Computed values

Within AM05, ordered TiSi0.75Ge0.25 [P2/m] (at p = 10 GPa) is found to have a calculated bandgap energy of 0.00 eV.
In experiments on unstrained AlAs (F-43m), the band gap is 2.16 eV. wurtzite AlAs (ε_[1-100] = -0.75%, uniaxial) was studied in GW (G0W0@PBEsol), where its calculated bandgap energy equals 2.23 eV.
Within PBEsol, ordered Sn0.25Ge0.75O2 [P2] (ε_[001] = -2%, uniaxial) is found to have a calculated bandgap energy of 1.76 eV.
When MgSiO3 (enstatite, Pbca) is measured, the band gap is 8.8 eV (300 K, normal-incidence specular reflectance). Within HSE06@PBE, MgSiO3 [Imm2] (initial symmetry: Cm (No. 8)) is found to have a calculated bandgap energy of 6.54 eV.
TaW2MoS8 [P-6m2] was studied in PBEsol, where its calculated bandgap energy equals 0.00 eV.
Within PBEsol, ordered Sc0.75Al0.25N [R-3m] is found to have a calculated bandgap energy of 0.20 eV.
Mn2AsBr [P3m1] (at p = 2 GPa) was studied in r2SCAN+rVV10, where its calculated bandgap energy equals 0.00 eV.
In the lab, HfSiO4 (amorphous) shows a band gap of 6.0 eV. scheelite-type HfSiO4 [I41/a] was studied in HSE06@PBE, where its calculated bandgap energy equals 6.94 eV.